Calculated properties

Crystal  Symmetry  Method  Volume [Å³/atom]  experimental value
Ba1 Hf1 O8 V2  I-4, #82  r²SCAN  12.5  -
Cs1 O12 Se1 Te1 V3  P6₃, #173  r²SCAN  14.3  -
Ba1 Sb2  P2₁/m, #11  r2SCAN+rVV10  35.3  -
monoclinic ScOF  P21/c  r²SCAN  11.4  volume 11.46 Å³/atom (diffraction)
cooperite (PtS)  -  r2SCAN+D4  18.5  volume 18.36 Å³/atom (diffraction)
KLiMoO4  Cc  r²SCAN  16.5  -
Sb1 Ti1 Zr2  I-4, #82  r²SCAN  21.8  -
Br3 Cs1 I3  P1, #1  r2SCAN+rVV10  41.4  -
Cd3 Cl4 S1  P3m1, #156  r2SCAN+D4  23.9  -
Mo3 Sn4 Y2  Immm, #71  GGA-PBEsol  22.0  -
Bi2 Cl1 F1 O2  P2₁/m, #11  r2SCAN+rVV10  16.9  -
ordered In₀.₅Al₀.₅N  Pna2₁, #33  r²SCAN  12.7  -